Computed values

Q: What does SevenNet-l3i5 (machine-learned potential) give for the (001) facet of B1 RbF (11.5 Å film)?
A: The specific surface energy is 0.16 J/m².

Task: estimate the DFT-PBE result for a W_{Te}× center in WTeO₆ in R-3 (under +1% of biaxial strain in the (0001) plane (on the ordered crystal's own axes), 32-atom cell).
Answer: average outward displacement of the defect's nearest neighbors -0.018 Å and maximum host-atom displacement Δr_max 0.059 Å

Q: What does optB88-vdW give for a sheet of PbSnO₂Cl₂ in Pc (1 layer)?
A: The ionization potential is 7.14 eV.

Task: estimate the vdW-DF-cx result for the (101) facet of CuO in P4₂/mmc (5.0 Å film) (remark: doubtful: it includes the strain energy of another functional's geometry).
Answer: specific surface energy 0.80 J/m²

Q: What does DFT-r2SCAN give for Ta₂WNbMo₂C₃N₃ in Cm?
A: The ρ is 12.00 g cm⁻³, the mean NN distance is 2.175 Å, the lattice parameter a is 5.109 Å, the unit cell dimension b is 8.867 Å, the c-axis length is 5.550 Å and the lattice angle β of the conventional cell is 90.00 °.

Task: estimate the DFT-PBE result for the (110) facet of Ru₂CoNi in Pmmm (6.3 Å film).
Answer: theoretical energy gap 0.00 eV

Task: estimate the PET-MAD-S 1.6+D3(BJ) (machine-learned potential) result for CaPb3I8 in P-3m1.
Answer: Voigt–Reuss–Hill shear modulus 6.37 GPa, Young's modulus (Voigt–Reuss–Hill average) 16.40 GPa, C11 28.95 GPa, C12 8.16 GPa, C13 8.16 GPa and C33 14.90 GPa

Task: estimate the PET-MAD-S 1.6+D3(BJ) (machine-learned potential) result for a sheet of SnSSe in C2/m (1 layer).
Answer: cleavage energy 0.30 J/m²

Task: estimate the DFT (LDA) result for BiSbTe2Se in R3m (remark: doubtful: the gap is so narrow that the bands may be crossed or inverted).
Answer: theoretical energy gap 0.11 eV

Q: What does DFT-PBE give for TaMo₃Ge₄Si₄ in I4mm (remark: doubtful)?
A: The mixing energy relative to TaGeSi and MoGeSi in the I4mm structure is 13.18 meV per atom.

Task: estimate the DFT-r2SCAN result for HfTaNbC₃ in Imm2.
Answer: cell volume per atom 11.6 Å^3/atom

Q: What does DFT (LDA) give for YInScAlN₄ in Cm?
A: The cell volume per atom is 14.0 Å^3/atom.

Q: What does PET-OMat-S (machine-learned potential) give for MoGeSi in Pmn21?
A: The cell volume per atom is 15.2 Å^3/atom.

Task: estimate the PET-MAD-S 1.6 (machine-learned potential) result for GaAlNP in P3m1.
Answer: ΔE_f -0.50 eV atom⁻¹

Measurements on WN (phase not stated) find a work function of 5 eV (capacitor top electrode material).
Task: estimate the AM05 result for the (10-10) facet of WN in P6₃mc (10.0 Å film) (remark: doubtful: the cells may differ in a second way, such as a distortion that only some of them made, so their differences needn't come from the stated change).
Answer: vacuum work function 4.86 eV

As measured, ZrO2 (tetragonal, P42/nmc) has a smallest direct gap of 5.87 eV (film, nanostructure, 5 nm layers in Al2O3 nanolaminate, Al2O3 absorption subtracted, optical transmission and reflection).
Task: estimate the HSE06@PBE result for the (100) facet of ZrO₂ in P4₂/nmc (7.2 Å film).
Answer: theoretical minimum direct energy gap 5.428 eV

Q: What does PBE0@PBE give for a sheet of ordered MoS₁.₅Te₀.₅ (remark: doubtful)?
A: The electron affinity (EA) is 2.85 eV.

Task: estimate the DFT-PBE result for MgGe2O5 in Pc.
Answer: theoretical largest E_g near the Fermi energy 1.821 eV and theoretical E_gap (HOMO-LUMO) 1.821 eV

Q: What does DFT-PBE give for a sheet of As₂S₃ (remark: doubtful)?
A: The lattice parameter a is 4.588 Å.

Task: estimate the DFT-PBE result for the (110) surface of WGeSi in P4/mmm (6.9 Å film) (remark: doubtful).
Answer: density of states N(E) averaged over approximately E_F ± 0.2 eV 0.644 states/eV per atom

Experiment gives ZrOS (P213) a volume of 15.40 Å³/atom (diffraction).
Task: estimate the DFT-r2SCAN result for cubic ZrOS.
Answer: cell volume per atom 15.6 Å^3/atom

Task: estimate the DFT-PBE result for a sheet of Hf₂ZrS₆ in C2/m (2 layers).
Answer: electron affinity (EA) 5.40 eV

Task: estimate the DFT-PBE result for the (11-20) facet of ordered ZnS₀.₂Se₀.₄Te₀.₄ in R3m (6.2 Å film).
Answer: mean NN distance 2.438 Å, separation of the film's two opposite outermost atomic planes 4.799 Å and shortest nearest-neighbor distance 2.285 Å

Measurements on BaS (cubic, Fm-3m) find an ionisation energy of 4.9 eV (298 K, photoelectric threshold).
Q: What does HSE06@PBE give for the (001) surface of rock-salt BaS in Fm-3m (12.9 Å film)?
A: The ionization potential is 4.89 eV.

Q: What does HSEsol give for InScAlN₃ in Imm2?
A: The theoretical energy gap is 3.08 eV.

Task: estimate the vdW-DF-C09 result for Li substituting for Mg in orthorhombic MgSiN2 in Pna21 (1 in 8) (remark: doubtful: it includes the strain energy of another functional's geometry).
Answer: substitution energy E_sub 2.47 eV

In experiments on ZnS (phase not stated), the ionisation energy is 7.5 eV.
Q: What does DFT-PBE give for the (10-10) facet of wurtzite ZnS (13.0 Å film)?
A: The ionization potential is 5.86 eV.

Task: estimate the DFT-PBE result for the (100) facet of NbW₂Mo₂ in C2/m (19.6 Å film).
Answer: mean NN distance 2.690 Å, separation of the film's two opposite outermost atomic planes 17.97 Å and shortest nearest-neighbor distance 2.598 Å

Task: estimate the vdW-DF-cx result for a V_{Ge}× center (site 2 of 2) in YGe₂NbO₈ in I-4 (24-atom cell, from the pure elements) (remark: doubtful: it includes the strain energy of another functional's geometry).
Answer: formation energy 10.11 eV

Task: estimate the DFT-r2SCAN result for the (110) facet of ordered Ga₀.₅Al₀.₅P in Pmc2₁ (10.0 Å film).
Answer: specific surface energy 0.85 J/m²

Q: What does MACE-MPA-0 (machine-learned potential) give for the (010) facet of ordered Zr₀.₅Ti₀.₅C in Pmmn (6.8 Å film)?
A: The specific surface energy is 2.09 J/m².

Q: What does DFT-PBEsol give for the (100) facet of ordered Zr₀.₂Ti₀.₈N in C2/m (8.8 Å film)?
A: The mean NN distance is 1.994 Å, the separation of the film's two opposite outermost atomic planes is 7.549 Å and the shortest nearest-neighbor distance is 1.887 Å.